{"compound": "chromium diselenide", "system": "free-standing 2D crystal", "method": "DFT (PBE)", "lattice constant a [Å]": 3.456, "mean distance to the nearest neighbour [Å]": 2.489, "height between the outermost atoms [Å]": 2.978, "mean distance from Cr to its 6 nearest neighbours [Å]": 2.489}
{"compound": "rhombohedral Pt3PdBi8", "space_group": "R-3", "method": "DFT (PBE)", "lattice constant a [Å]": 9.694, "lattice constant c [Å]": 11.76, "density [g/cm³]": 12.30, "mean distance to the nearest neighbour [Å]": 2.816, "mean distance from Bi to its 4 nearest neighbours [Å]": 2.888}
{"compound": "tetragonal CaZrPt6", "space_group": "P4/mmm", "method": "DFT (PBE)", "lattice constant a [Å]": 4.073, "lattice constant c [Å]": 8.135}
{"compound": "wurtzite magnesium telluride", "method": "r2SCAN meta-GGA", "lattice constant a [Å]": 4.573, "lattice constant c [Å]": 7.451, "experimental value": "a = 4.54, c = 7.395 Å"}
{"compound": "orthorhombic hafnium germanate", "space_group": "Cmmm", "system": "at a (010) biaxial strain of -0.8%, indices referred to the ordered structure's axes", "method": "DFT (PBEsol)", "lattice constant a [Å]": 6.447, "lattice constant b [Å]": 6.633, "lattice constant c [Å]": 3.019}
{"compound": "GeSi7", "space_group": "R3m", "system": "In substituting for Si (site 1 of 7), 1 in 28", "method": "DFT (PBEsol)", "lattice constant a [Å]": 3.872, "lattice constant c [Å]": 38.26, "mean distance from the doped site to its 4 nearest neighbours [Å]": 2.539, "change in volume per atom [%]": 1.661}
{"compound": "trigonal ordered InSe0.5S0.5", "space_group": "P-3m1", "method": "PBE+D3(BJ)", "lattice constant a [Å]": 3.956, "lattice constant c [Å]": 16.46}
{"compound": "monoclinic ordered Hf0.5Zr0.5O2", "space_group": "Pc", "method": "DFT (PBEsol)", "lattice constant a [Å]": 5.027, "lattice constant b [Å]": 5.230, "lattice constant c [Å]": 5.047}
{"compound": "cubic CuRh2O4", "space_group": "Fd-3m", "method": "DFT (PBEsol)", "lattice constant a [Å]": 8.479, "density [g/cm³]": 7.265, "mean distance to the nearest neighbour [Å]": 2.006, "mean distance from Cu to its 4 nearest neighbours [Å]": 1.996}
{"compound": "tetragonal RhCuAl6", "space_group": "P4/mmm", "system": "Al-site Fe (FeAl) (next to 9 Al and 4 Rh), sublattice concentration 1/24", "method": "DFT (PBEsol)", "lattice constant a [Å]": 2.785, "lattice constant c [Å]": 15.23, "mean distance from the doped site to its 13 nearest neighbours [Å]": 2.788, "change in volume per atom [%]": -1.306}
{"compound": "monoclinic ordered Sn0.25Ge0.125Si0.625", "space_group": "Cm", "system": "Si-site P (PSi) (site 8 of 10), sublattice concentration 1/30", "method": "DFT (PBEsol)", "lattice constant a [Å]": 7.046, "lattice constant b [Å]": 4.069, "lattice constant c [Å]": 26.56, "mean distance from the doped site to its 4 nearest neighbours [Å]": 2.490, "change in volume per atom [%]": 0.046}
{"compound": "trigonal WSiC2", "space_group": "P3m1", "system": "at a (0001) biaxial strain of -0.5%, indices referred to the ordered structure's axes", "method": "DFT (PBEsol)", "lattice constant a [Å]": 3.077, "lattice constant c [Å]": 11.12}
{"compound": "orthorhombic ordered Sn0.5Si1.5GeC", "space_group": "Pmm2", "system": "at a (001) biaxial strain of +3%, indices referred to the ordered structure's axes", "method": "DFT (PBEsol)", "lattice constant a [Å]": 3.222, "lattice constant b [Å]": 8.071, "lattice constant c [Å]": 5.274}
{"compound": "wurtzite boron monophosphide", "system": "P-site Ge (GeP), sublattice concentration 1/18", "method": "DFT (PBE)", "lattice constant a [Å]": 3.207, "lattice constant c [Å]": 5.331, "mean distance from the doped site to its 4 nearest neighbours [Å]": 2.070, "change in volume per atom [%]": 0.842}
{"compound": "InGa2AlAs4", "space_group": "R3m", "method": "r2SCAN meta-GGA", "lattice constant a [Å]": 4.085, "lattice constant c [Å]": 80.34}
{"compound": "orthorhombic AuCuO", "space_group": "Cmme", "system": "Cu-site Pb (PbCu), sublattice concentration 1/8", "method": "DFT (PBEsol)", "remark": "doubtful", "lattice constant a [Å]": 6.557, "lattice constant b [Å]": 6.752, "change in volume per atom [%]": 4.407}
{"compound": "orthorhombic ordered Mg0.5Cd0.5ScV", "space_group": "Cmmm", "method": "DFT (PBEsol)", "lattice constant a [Å]": 3.791, "lattice constant b [Å]": 13.98, "lattice constant c [Å]": 4.208, "density [g/cm³]": 4.891, "mean distance to the nearest neighbour [Å]": 2.741, "shortest distance between two atoms [Å]": 2.546}
{"compound": "orthorhombic Cs2SnBr3I3", "space_group": "Fmm2", "method": "DFT (PBEsol)", "lattice constant a [Å]": 11.14, "lattice constant b [Å]": 11.24, "lattice constant c [Å]": 11.34, "density [g/cm³]": 4.699, "mean distance to the nearest neighbour [Å]": 3.002, "mean distance from Cs to its 12 nearest neighbours [Å]": 3.977}
{"compound": "orthorhombic PtCuSn2", "space_group": "Pnnm", "method": "DFT (PBEsol)", "lattice constant a [Å]": 5.213, "lattice constant b [Å]": 7.029, "lattice constant c [Å]": 4.170, "density [g/cm³]": 10.78, "mean distance to the nearest neighbour [Å]": 2.639, "shortest distance between two atoms [Å]": 2.606}
{"compound": "cubic ordered Mg0.75Zn0.25O", "space_group": "Pm-3m", "system": "Zn-site Al (AlZn), sublattice concentration 1/4", "method": "DFT (PBEsol)", "lattice constant a [Å]": 4.242, "mean distance from the doped site to its 6 nearest neighbours [Å]": 1.950, "change in volume per atom [%]": 0.955}
{"compound": "SnS2", "system": "Br substituting for S in a sheet, 1 in 24", "method": "DFT (PBE)", "lattice constant a [Å]": 3.716, "height between the outermost atoms [Å]": 3.317, "mean distance from the doped site to its 3 nearest neighbours [Å]": 2.932, "change in area per atom [%]": 0.906}
{"compound": "hexagonal La2O3", "space_group": "P-3m1", "system": "As substituting for O (4-fold site), 1 in 18", "method": "DFT (PBE)", "lattice constant a [Å]": 4.033, "lattice constant c [Å]": 6.260, "mean distance from the doped site to its 4 nearest neighbours [Å]": 2.857, "change in volume per atom [%]": 6.003}
{"compound": "MnNbO4", "space_group": "Cmmm", "system": "Hf substituting for Mn, 1 in 4", "method": "DFT (PBE)", "remark": "not the ground state", "lattice constant a [Å]": 6.616, "lattice constant b [Å]": 6.979, "lattice constant c [Å]": 3.057, "mean distance from the doped site to its 4 nearest neighbours [Å]": 2.066, "change in volume per atom [%]": 1.072}
{"compound": "InBi", "space_group": "P4/nmm", "method": "DFT (PBE)", "lattice constant a [Å]": 4.974, "lattice constant c [Å]": 5.044, "experimental value": "a = 5.015, c = 4.781 Å"}